Sc2ZnAl2 (P4/mbm) by DFT (r2SCAN) -> N(E) within ~0.4 eV of E_F 0.475 states/eV per atom
WCr2 (Fd-3m), neutral antisite Cr on the W sublattice (Cr_W), Cr-rich limit, 24-atom supercell by AM05 (remark: doubtful: it includes the strain energy of another functional's geometry) -> E_form 0.86 eV
In3GaSbAs3 (Pm) by DFT (LDA) -> formation energy -0.11 eV/atom
PtZn3 (C2/m), neutral antisite Pt on the Zn sublattice (Pt_Zn) (site 3 of 3), simulation box of 32 atoms by AM05 -> N(E) within ~0.4 eV of E_F 0.306 states/eV per atom
HgIn4P4S(11-20) surface (R3m), slab thickness = 6.2 Å by HLE17 -> ionisation energy 6.55 eV
ordered HfSnS1.5Se2.5 (P3m1), neutral Hf self-interstitial (Hf_i), simulation box of 36 atoms by HSE06+D3(BJ) -> calculated largest energy gap near the Fermi level 0.250 eV, calculated energy gap between occupied and unoccupied states 0.000 eV
SrAu4ZnIn (I-4m2), neutral In vacancy (V_In), simulation box of 28 atoms by r²SCAN+D4 -> N(E) within ~0.4 eV of E_F 0.291 states/eV per atom
Cs2Hg3Sn2S8 (P-1) by DFT (PBEsol) -> unit cell dimension a 6.810 Å, lattice parameter b 7.883 Å, length of lattice vector c 9.102 Å; vs experiment: a = 7.878, b = 9.157, c = 6.803 Å (on the paper's own axes)
LaHf2Ir2 (I4/mmm), neutral La self-interstitial (La_i), relative to the pure elements, supercell of 25 atoms by hybrid DFT (HSE06) (remark: doubtful: it includes the strain energy of another functional's geometry) -> E_form 3.00 eV
α-Sr2VO4 (I4/mmm) by PBEsol+DMFT -> largest long-lived d-shell local moment in the paramagnetic state 0.671 Bohr magnetons, highest instantaneous on-site magnetic moment of the d electrons 1.575 Bohr magnetons, ratio of the quasiparticle effective mass to the band mass 2.096
CsRh2As2(101) surface (I4/mmm), slab thickness = 3.8 Å by PBEsol+DMFT -> largest long-lived d-shell local moment in the paramagnetic state 0.101 Bohr magnetons, highest instantaneous on-site magnetic moment of the d electrons 1.198 Bohr magnetons, ratio of the quasiparticle effective mass to the band mass 1.083
KIrTe2 (C2/m) by DFT (PBEsol) (remark: doubtful) -> CBM effective mass 0.23 m_0